Calculated properties

crystal; symmetry; case; theory; remark; computed smallest direct gap [eV]; experimental value
marcasite FeS2; #58; biaxially strained by +2% in the (001) plane, cell otherwise fixed; GW (G0W0@PBEsol); doubtful: the step to a band edge, which was taken from another method's bands, may not hold here; 1.057; -
In2GeSiO7; #8; biaxially strained by +2% in the (010) plane, cell otherwise fixed; GGA-PBEsol; -; 2.142; -
SnSi2Ge3; Imm2; -2% uniaxial strain along [010]; HSE; -; 1.127; -
BaSrZr2O6; #123; -; GGA-PBE; -; 3.299; -
Sc2InAlN4; #10; -; mBJ; -; 2.404; -
Ge2Si; #156; -; GW (G0W0@LDA); -; 0.892; -
HfZr2TiO8; #21; -2% strain applied along the [100] axis; rev-vdW-DF2; -; 2.957; -
In2Al4PAs5; Cm; -; GW (G0W0@PBE); -; 2.021; -
YSc2InN4; P4mm; at 7.5 GPa; HSE; -; 1.402; -
SiO2; Fd-3m; -2.4% uniaxial strain along [111]; mBJ; -; 8.959; unstrained SiO2 (P42/mnm): optical gap = 8.75 eV (single crystal, 290 K, optical absorption threshold)
WMoS4; #187; uniaxial [1-100] strain of +2%, laterally clamped; GLLB-SC; -; 1.677; unstrained Mo0.5W0.5S2 (alloy, 2H, P63/mmc): smallest direct gap = 1.94 eV (80 K, reflectance spectroscopy)
Ti2N2O; #36; -4.5% strain applied along the [100] axis; GW (G0W0@PBE); -; 3.451; -